Pt2CoGa (P4/mmm)
functional: DFT (r2SCAN)
volume: 14.0 Å^3/atom

MoAgZn2 (P4/mmm)
functional: DFT (r2SCAN)
volume: 15.0 Å^3/atom

tetragonal BaSrH2Cl2 (P4mm)
functional: DFT (r2SCAN)
volume: 21.5 Å^3/atom

CdIr2F12 (C2/c)
functional: DFT (r2SCAN)
volume: 14.1 Å^3/atom

orthorhombic Rb3Cu2Cl7 (Ccce)
functional: r2SCAN+U+rVV10
volume: 26.0 Å^3/atom
measured: volume = 26.95 Å³/atom (diffraction)

trigonal CaTiTeO6 (P-31c)
functional: DFT (r2SCAN)
volume: 12.8 Å^3/atom

Sc6PtAu5 (Immm)
functional: DFT (r2SCAN)
volume: 19.1 Å^3/atom

tetragonal Pt4Cu3Al (I4/mmm)
functional: DFT (r2SCAN)
volume: 13.6 Å^3/atom

orthorhombic Ca4GaSb (Pnma)
functional: DFT (r2SCAN)
volume: 30.6 Å^3/atom

tetragonal CrCoPt2 (P4/mmm)
functional: DFT (r2SCAN)
volume: 13.9 Å^3/atom
measured: volume = 13.66 Å³/atom (diffraction)

cubic V7Ge (Pm-3)
functional: DFT (r2SCAN)
volume: 13.3 Å^3/atom

orthorhombic LiH2F3 (Pnma)
functional: r2SCAN+rVV10
volume: 8.0 Å^3/atom

rhombohedral La3MgPt8 (R3m)
functional: DFT (r2SCAN)
volume: 19.4 Å^3/atom

orthorhombic Ga3Al11 (Immm)
functional: DFT (r2SCAN)
volume: 17.7 Å^3/atom

K2IrF6 (P-3m1)
functional: DFT (r2SCAN)
volume: 14.7 Å^3/atom
measured: volume = 15.00 Å³/atom (diffraction)

monoclinic BaW6O18 (C2/m)
functional: r2SCAN+U
volume: 13.5 Å^3/atom